tetra-auricupride (AuCu), external pressure of 12 GPa by PBEsol => single-crystal elastic constant C13 223.2 GPa, single-crystal elastic constant C33 240.4 GPa, single-crystal elastic constant C44 102.0 GPa, Poisson's ratio (Hill) 0.402, longitudinal wave speed cL in a polycrystal 4.294 km/s, vt (polycrystal) 1.736 km/s
rutile SnO2 by PBEsol => single-crystal elastic constant C13 142.4 GPa, single-crystal elastic constant C33 401.6 GPa, single-crystal elastic constant C44 88.79 GPa, Poisson's ratio (Hill) 0.302; vs experimental value: C13 = 156 GPa (single crystal, ultrasonic pulse superposition), C33 = 449.6 GPa (cassiterite (rutile structure), 298 K), C44 = 103.1 GPa (single crystal, 300 K), Poisson's ratio = 0.291 (polycrystal, 293 K)
TaCo2Al in P4/mmm, tetragonal by PBEsol => single-crystal elastic constant C13 162.9 GPa, single-crystal elastic constant C33 328.7 GPa, single-crystal elastic constant C44 125.5 GPa, free-carrier plasma energy averaged over all directions 5.233 eV, ħω_p,ab 5.043 eV, intraband plasma energy for polarisation parallel to the c axis 5.594 eV
CdZn2SSe2 in I-4m2, tetragonal by PBEsol => single-crystal elastic constant C13 54.75 GPa, single-crystal elastic constant C33 86.14 GPa, single-crystal elastic constant C44 31.52 GPa, Poisson's ratio (Hill) 0.335, longitudinal wave speed cL in a polycrystal 4.301 km/s, vt (polycrystal) 2.141 km/s
LuYO3 in P3m1, trigonal by PBEsol => single-crystal elastic constant C13 104.8 GPa, single-crystal elastic constant C33 187.5 GPa, single-crystal elastic constant C44 86.93 GPa, Poisson's ratio (Hill) 0.360, longitudinal wave speed cL in a polycrystal 5.234 km/s, vt (polycrystal) 2.446 km/s
ScInN2 in P-4m2, tetragonal, (001)-plane biaxial strain: -1% by PBEsol => single-crystal elastic constant C13 125.3 GPa, single-crystal elastic constant C33 180.6 GPa, single-crystal elastic constant C44 59.04 GPa, E(ε) − E(0) 1.305 meV per atom, average in-plane stress (tensile positive) -1.337 GPa, Poisson's ratio (Hill) 0.366
face-centered tetragonal In by PBE => single-crystal elastic constant C13 33.59 GPa, single-crystal elastic constant C33 39.54 GPa, single-crystal elastic constant C44 9.70 GPa, free-carrier plasma energy averaged over all directions 10.02 eV, ħω_p,ab 10.11 eV, intraband plasma energy for polarisation parallel to the c axis 9.842 eV; vs experimental value: C13 = 41.51 GPa (tetragonal, single crystal, 300 K, adiabatic), C33 = 44.4 GPa (single crystal, 293 K), C44 = 6.51 GPa (tetragonal, single crystal), plasma energy = 10.9 eV (unrestricted Drude plus two-Lorentz fit)
hexagonal MoP, external pressure of 2 GPa by PBEsol => single-crystal elastic constant C13 174.3 GPa, single-crystal elastic constant C33 531.4 GPa, single-crystal elastic constant C44 189.1 GPa, Poisson's ratio (Hill) 0.249, longitudinal wave speed cL in a polycrystal 7.701 km/s, vt (polycrystal) 4.455 km/s
BaAgSF in P4/nmm by PBEsol => single-crystal elastic constant C13 47.78 GPa, single-crystal elastic constant C33 78.36 GPa, single-crystal elastic constant C44 34.68 GPa, Poisson's ratio (Hill) 0.300, longitudinal wave speed cL in a polycrystal 4.049 km/s, vt (polycrystal) 2.166 km/s
α-Ti by PBEsol => single-crystal elastic constant C13 82.41 GPa, single-crystal elastic constant C33 200.3 GPa, single-crystal elastic constant C44 41.81 GPa, Poisson's ratio (Hill) 0.333, longitudinal wave speed cL in a polycrystal 6.120 km/s, vt (polycrystal) 3.065 km/s; vs experimental value: C13 = 69 GPa (hcp, single crystal, 298 K), C33 = 181 GPa (α (hcp), single crystal, 298 K), C44 = 46.7 GPa (single crystal, 300 K), Poisson's ratio = 0.34 (>99% pure), longitudinal speed of sound = 6.07 km/s (polycrystal, 295 K), transverse speed of sound = 3.12 km/s (at room temperature)
Ga2InN3 in I-4m2 by PBEsol => single-crystal elastic constant C13 135.5 GPa, single-crystal elastic constant C33 235.0 GPa, single-crystal elastic constant C44 113.3 GPa, Poisson's ratio (Hill) 0.290, HV (empirical estimate) 12.32 GPa, longitudinal wave speed cL in a polycrystal 6.530 km/s
GaBNP in P3m1, trigonal by PBEsol => single-crystal elastic constant C13 49.55 GPa, single-crystal elastic constant C33 440.9 GPa, single-crystal elastic constant C44 85.28 GPa, Poisson's ratio (Hill) 0.210, HV (empirical estimate) 18.12 GPa, longitudinal wave speed cL in a polycrystal 8.569 km/s